Simulation summary

HSE06 hybrid DFT gives Sn4O9P2 (I-4) a calculated band gap of 3.1 eV. r2SCAN meta-GGA gives ZrSr2TeO6 (R-3) a magnetization M of 0.0 Bohr magnetons per atom. DFT-LDA gives Zr4PSI4 (P2/m) an enthalpy of formation of -1.3 eV/atom. r2SCAN meta-GGA predicts that AcSbO4 (I41/a) has a magnetization M of 0.0 Bohr magnetons per atom. GGA-PBEsol gives V3P (Pm-3n) a full-QHA α_V/3 at 300 K (PBEsol) of 7.6 ppm/°C and a magnitude ratio of negative to positive mode contributions to the CTE at 300 K (PBEsol) of 0.0 %. In the lab, ZnO2H2 (P212121) shows a volume of 10.65 Å³/atom (50 K, diffraction). r2SCAN+D4 gives brucite-type ZnO2H2 a volume per atom of 8 Å³/atom. r2SCAN, from the optical spectrum gives RbBa3Bi4O12 (rubidium barium bismuth oxide) (R32) a free-carrier plasma frequency ω_p of 3.18 eV. In the lab, AlPO4 (P3121) shows a static permittivity of 4.48 (single crystal, along c, clamped). r2SCAN meta-GGA gives berlinite (AlPO4) an ε_s of 4. HSE06 hybrid DFT predicts that Rb2BiInBr6 (P-1) has a calculated band gap of 1.6 eV. r2SCAN meta-GGA predicts that LiMgOsH6 (P-4m2) has a volume per atom of 8 Å³/atom. HSE06 hybrid DFT gives arsenopyrite-type OsAsS a calculated direct band gap of 2.16 eV. GGA-PBEsol predicts that Y2ReTc3 (P63/mmc) has a ρ of 10.14 g/cc and a total density of states (TDOS) at E_F of 1.12 per eV per atom. r2SCAN, of the electrons alone, at long wavelengths gives MgSnS2 (magnesium tin sulfide) (I41/amd) a birefringence of 1.605 and an index of refraction (n) of 4.047. PBEsol with the coupling to phonons predicts that Li4CuBeGe2 (P-6m2) has an electronic specific heat coefficient γ of 3.82 mJ/(mol K²). In the lab, NaAgF4 (I4/mcm) shows a density of 4.23 g/cm³ (KBrF4 type, powder, X-ray density). r2SCAN meta-GGA predicts that NaAgF4 (I4/mcm) has a ρ of 4.35 g/cc, an energy above the convex hull of competing phases of -87 meV atom⁻¹ and a crystal binding energy relative to isolated atoms of 3.13 eV/atom. at 0 K, r2SCAN+rVV10 gives BiPbO2Cl (I4mm) a max. clamped EO coefficient r_ij of 4.22 pm/V, a largest n³r at constant strain of 52.5 pm/V and a maximum clamped electro-optic figure of merit n³r/ε (ε along the field) of 2.06 pm/V. r2SCAN meta-GGA gives Sc2TlC (P-3m1) a calculated band gap of 0.0 eV. r2SCAN+rVV10 gives MgMoO4 (magnesium molybdenum oxide) (P2/c) a ρ of 4.22 g/cc and a crystal binding energy relative to isolated atoms of 5.66 eV/atom. GGA-PBEsol gives TlGe2SbSe6 (P1) a volume per atom of 28 Å³/atom. PET-OMAD, Reuss's bound at 300 K (on a structure that the potential relaxed and DFT didn't) gives LiNbTe2 (lithium niobium telluride) (P63/mmc) a Reuss bulk modulus at 300 K from a machine-learning interatomic potential of 54 GPa. r2SCAN meta-GGA gives Li2ZnO2 (lithium zinc oxide) (P-3m1) (non-spin-polarized) an enthalpy of formation of -1.8 eV/atom. When Ga2Se3 (cubic, F-43m) is measured, the formation enthalpy is -408.8 kJ/mol (298 K). r2SCAN+D4 predicts that Ga2Se3 (gallium selenide) (C2/m) has an enthalpy of formation of -0.6 eV/atom. r2SCAN meta-GGA gives KAg6BiO8 (potassium silver bismuth oxide) (Pm-3) a ρ of 7.63 g/cc, an energy above the convex hull of competing phases of 6 meV atom⁻¹, a crystal binding energy relative to isolated atoms of 3.19 eV/atom and a total density of states (TDOS) at E_F of 0.40 per eV per atom. r2SCAN meta-GGA gives K2TlAlS4 (potassium thallium aluminum sulfide) (I-4) a ρ of 3.31 g/cc, an energy above the convex hull of competing phases of 38 meV atom⁻¹ and a crystal binding energy relative to isolated atoms of 3.52 eV/atom.